1. ordered In0.2Al0.8As0.8Sb0.2 (I-4m2, No. 119), under biaxial strain of +2.4% in the (001) plane: TASK reciprocal of the direction-averaged inverse hole effective mass 0.262 m₀
2. C20H14N2 (P-1): rVV10 (remark: doubtful: the cell isn't fully relaxed) reciprocal of the direction-averaged inverse hole effective mass 2.960 m₀
3. VRb3SeTe3 (R3m, No. 160): TASK reciprocal of the direction-averaged inverse hole effective mass 0.973 m₀
4. C46H26Br6N8O12 (P-1, No. 2), at p = 1 GPa: vdW-DF2 (remark: doubtful) reciprocal of the direction-averaged inverse hole effective mass 6.055 m₀
5. LiTaS3 (Pnma), +3% biaxial strain in the (010) plane: GGA-PBEsol reciprocal of the direction-averaged inverse hole effective mass 0.753 m₀, strain-induced change in total energy 11.55 meV/atom, average in-plane stress (tensile positive) 3.454 GPa
6. SnZrSe2S2 (P-4, No. 81), under biaxial strain of +0.8% in the (110) plane: GGA-PBEsol (remark: doubtful) reciprocal of the direction-averaged inverse hole effective mass 1.072 m₀
7. MgB2O4 (I4/m, No. 87): mTASK (remark: doubtful) reciprocal of the direction-averaged inverse hole effective mass 3.791 m₀
8. cubic CsPbBr3 (Pm-3m), -4.5% uniaxial strain along [001], other dimensions held: GGA-PBEsol reciprocal of the direction-averaged inverse hole effective mass 0.107 m₀, strain-induced change in total energy 16.11 meV/atom, uniaxial stress (+ tensile, − compressive) -3.062 GPa; vs measured: unstrained CsPbBr3 (Pnma): hole mass = 0.26 m_e (angle-resolved photoelectron spectroscopy)
9. Ag3TeSe3Br (R3m): r²SCAN reciprocal of the direction-averaged inverse hole effective mass 0.837 m₀
10. LuCaNaH6 (P-6, No. 174): r2SCAN+rVV10 reciprocal of the direction-averaged inverse hole effective mass 1.556 m₀
11. Tl3SbF6 (R3, No. 146): GGA-PBEsol reciprocal of the direction-averaged inverse hole effective mass 1.885 m₀
12. C10H6S2 (P-1, No. 2), at p = 1.5 GPa: r²SCAN (remark: doubtful) reciprocal of the direction-averaged inverse hole effective mass 2.822 m₀
13. ordered Hf0.25Zr0.75S1.5Se0.5 (P3m1, No. 156): TM (remark: doubtful: the gap is so narrow that the bands may be inverted) reciprocal of the direction-averaged inverse hole effective mass 0.268 m₀
14. MnTlFrF5 (Pmmm, No. 47): GGA-PBEsol (remark: doubtful) reciprocal of the direction-averaged inverse hole effective mass 2.121 m₀
15. ordered Ba3Mo0.5W0.5O6 (R-3, No. 148): GGA-PBEsol (remark: doubtful) reciprocal of the direction-averaged inverse hole effective mass 3.983 m₀
16. C18H10Cl2O2S2 (P-1), at 1.5 GPa: r2SCAN+D3(BJ) reciprocal of the direction-averaged inverse hole effective mass 3.905 m₀
17. C6HI2N3O6 (C2, No. 5): LDA (remark: doubtful) reciprocal of the direction-averaged inverse hole effective mass 3.097 m₀
18. ScHSSe (Cmc21, No. 36), under biaxial strain of +1% in the (010) plane: LDA reciprocal of the direction-averaged inverse hole effective mass 0.482 m₀
19. Pb2Te3 (P1, No. 1): GGA-PBEsol reciprocal of the direction-averaged inverse hole effective mass 0.227 m₀
20. AlScK2F4Cl4 (I4/mmm, No. 139): r²SCAN reciprocal of the direction-averaged inverse hole effective mass 1.664 m₀
21. SiO2 (Ama2), at 16 GPa: r²SCAN reciprocal of the direction-averaged inverse hole effective mass 2.881 m₀
22. CoSb2-type IrN2, uniaxially strained by +1% along [010]: GLLB-SC reciprocal of the direction-averaged inverse hole effective mass 0.420 m₀
23. chalcopyrite AlAgS2 (I-42d, No. 122), under +4.5% shear between [110] and [001]: vdW-DF2 reciprocal of the direction-averaged inverse hole effective mass 1.428 m₀, strain-induced change in total energy 3.657 meV/atom, shearing stress 1.141 GPa
24. SiH4 (I-43m), -2.4% biaxial strain in the (111) plane, other dimensions held: rVV10 (remark: doubtful) reciprocal of the direction-averaged inverse hole effective mass 1.179 m₀
25. CSe2 (Pa-3, No. 205), at p = 1.5 GPa: LDA reciprocal of the direction-averaged inverse hole effective mass 0.693 m₀
26. ordered AlP0.25As0.25Sb0.5 (Cm, No. 8), uniaxially strained by -3% along [001]: GGA-PBEsol reciprocal of the direction-averaged inverse hole effective mass 0.228 m₀, strain-induced change in total energy 6.518 meV/atom, uniaxial stress (+ tensile, − compressive) -2.680 GPa
27. C8H8BrNSe2 (P21, No. 4): HISS (remark: doubtful) reciprocal of the direction-averaged inverse hole effective mass 3.012 m₀
28. ordered Mg0.5Zn0.5Se (Pmc21, No. 26): GGA-PBEsol reciprocal of the direction-averaged inverse hole effective mass 0.379 m₀
29. Zn4CdMgSe6 (P3m1, No. 156), uniaxially strained by -0.75% along [1-100]: r²SCAN reciprocal of the direction-averaged inverse hole effective mass 0.457 m₀, strain-induced change in total energy 0.304 meV/atom, uniaxial stress (+ tensile, − compressive) -0.484 GPa
30. Ga2STe2 (C2/m), +2.4% shear strain between [001] and [010]: LDA reciprocal of the direction-averaged inverse hole effective mass 0.387 m₀
31. 4H-SiC (P63mc), +1.5% shear strain between [1-100] and [11-20]: BLYP reciprocal of the direction-averaged inverse hole effective mass 0.744 m₀; vs measured: unstrained SiC (4H, P63mc): hole mass = 1 m_e (density-of-states)
32. monoclinic TaInO4, +2% biaxial strain parallel to (010), zero out-of-plane strain: mBJ (remark: doubtful) reciprocal of the direction-averaged inverse hole effective mass 2.512 m₀